Calculated properties

tetragonal ScMg2Sb (space group P4/mmm, no. 123) / GGA-PBEsol / calculated energy gap: 0.00 eV
tetragonal Ca2MgNBi (space group P4/mmm, no. 123), lattice fixed to that of Ca2MgNSb / PET-OMat-S (machine-learned potential) / frequency of the lowest Γ-point optical mode (negative values denote imaginary frequencies): 77.84 cm-1
trigonal ordered GaP0.5As0.25Sb0.25 (space group P3m1, no. 156), +1% strain applied along the [1-100] axis / r²SCAN / average volume per atom: 23.0 Å^3/atom
tetragonal TaPd2Pt (space group P4/mmm, no. 123) / r²SCAN / average volume per atom: 15.4 Å^3/atom
tetragonal ordered Mg0.5Hg0.5Se0.25Te0.75 (space group P-4m2, no. 115) / LDA / mh* (harmonic average over directions): 0.182 m_0
Sc2Pt4ZnCd (space group Cmmm) / r²SCAN / average volume per atom: 16.3 Å^3/atom
L12 TiPd3 (space group Pm-3m), -1% biaxial strain in the (001) plane / rVV10 / average volume per atom: 15.3 Å^3/atom; vs experimental value: unstrained TiPd3 (Pm-3m): volume = 13.94 Å³/atom (diffraction)
tetragonal Ca5Mg (space group P4/mmm, no. 123) / PET-OMat-S (machine-learned potential) / average volume per atom: 38.7 Å^3/atom
tetragonal RbTl2NbSe4 (space group I-42m, no. 121), external pressure of 1 GPa / MACE-MPA-0 (machine-learned potential) / frequency of the lowest Γ-point optical mode (negative values denote imaginary frequencies): 24.63 cm-1
hexagonal NaSnAs (space group P63mc, no. 186) / r2SCAN+rVV10 / CBM effective mass: 0.26 m_0
rhombohedral Al4Ga2Sb5As (space group R3, no. 146) / HSE / maximum zone-centre vibrational frequency of the computational cell: 329.3 cm-1 / energy relative to the composition-weighted average of Al2GaSb3 and Al2GaAs3 in their R3 forms: 4.362 meV/atom
hexagonal MnCuGa (space group P63/mmc, no. 194) / HSE / DOS within ~0.2 eV of EF: 0.296 states/eV per atom / spin polarization P close to the Fermi level: -20.10 % / maximum local spin moment: 4.305 Bohr magnetons
tetragonal PdAuZn (space group I4mm, no. 107), +2.25% (001) biaxial strain / PET-OMAD-S (machine-learned potential) / average volume per atom: 14.9 Å^3/atom
rhombohedral GaIn6N2As5 (space group R3m, no. 160) / PET-OMat-S (machine-learned potential) / bulk modulus: 57 GPa
tetragonal WPt2Al (space group P4/mmm, no. 123) / r²SCAN (remark: without LO-TO splitting) / highest Γ-point phonon frequency: 324 cm-1
AlB2-type vanadium diboride (space group P6/mmm, no. 191) / HSE (remark: without LO-TO splitting) / highest Γ-point phonon frequency: 958 cm-1